Computed values

[DFT-HSE06] ordered K0.5Na0.5H2N3O9 [P1, triclinic]: theoretical least direct gap = 4.84 eV
[DFT-r2SCAN] WTl2O4 [I4/mmm, tetragonal]: net moment = 0.0 μB/atom
[DFT-r2SCAN] ordered AuIn0.5Al1.5 [R-3m, rhombohedral]: bulk modulus = 105 GPa
[DFT-r2SCAN] H-type La2Si2O7: density = 5.09 g/cm³, energy above competing phases = -45 meV/atom, cohesive energy = 6.86 eV/atom; vs observed: La2Si2O7 (type G (pseudo-orthorhombic, P21/n), P21/c): density = 4.71 g/cm³ (powder, X-ray density)
[r2SCAN+U] WO3 [P6_3cm, hexagonal]: density = 6.38 g/cm³, energy above competing phases = 11 meV/atom; vs observed: WO3 (P21/c): density = 7.29 g/cm³ (298 K)
[DFT-r2SCAN] GdAlO3 [P63/mmc]: density = 6.33 g/cm³, energy above competing phases = 159 meV/atom, cohesive energy = 6.64 eV/atom; vs observed: GdAlO3 (perovskite, Pnma): density = 7.44 g/cm³
[DFT-r2SCAN] NbO2 [Pna2_1, orthorhombic]: density = 5.89 g/cm³, energy above competing phases = 14 meV/atom, cohesive energy = 6.82 eV/atom; vs observed: NbO2 (I41/a): density = 5.9 g/cm³ (X-ray); NbO2 (tetragonal, I41/a): cohesive energy = 6.9272 eV per atom (0 K)
[DFT-HSE06] Ag2RaSiS4 [I-42m, tetragonal]: net moment = 0.0 μB/atom
[DFT-r2SCAN] PbO2 [Fm-3m]: shear modulus = 32 GPa, Young's modulus = 89 GPa
[DFT-HSE06] CuK2Sb [Cmcm, orthorhombic]: net moment = 0.0 μB/atom
[DFT-r2SCAN] WAs2 [C2/m, monoclinic]: energy of formation = -0.1 eV/atom
[the study of a defect in HSE06 (with r2SCAN+rVV10's lattice and size correction)] CuAcTe2 [R-3m, rhombohedral], Zr-on-Ac substitution: Zr's donor level below the conduction-band bottom, by HSE06 = 1.26 eV, defect's acceptor level by HSE06, above the valence-band top = 2.46 eV, defect's deepest level by HSE06, from the nearer band edge = 1.26 eV
[a Pourbaix diagram (r2SCAN, with tabulated energies of ions and oxides)] Zn5OS4 [I-4, tetragonal], pH: 7: driving force to decompose in water at pH 7 and 1.23 V = 3.19 eV per atom, share of its atoms other than O and H that dissolve or leave as gas at pH 7 and 1.23 V = 100 %, volume of the solids with oxygen that it turns into at pH 7 and 1.23 V, over its own = 0.0
[DFT-r2SCAN] TaRuTe4 [Pmn21]: shear modulus = 13 GPa, Young's modulus = 34 GPa
[DFT-r2SCAN] Al7Cu16LaCa5 [Cm, monoclinic]: bulk modulus = 72 GPa
[DFT-HSE06] VBO4 [I-4, tetragonal]: theoretical least direct gap = 4.50 eV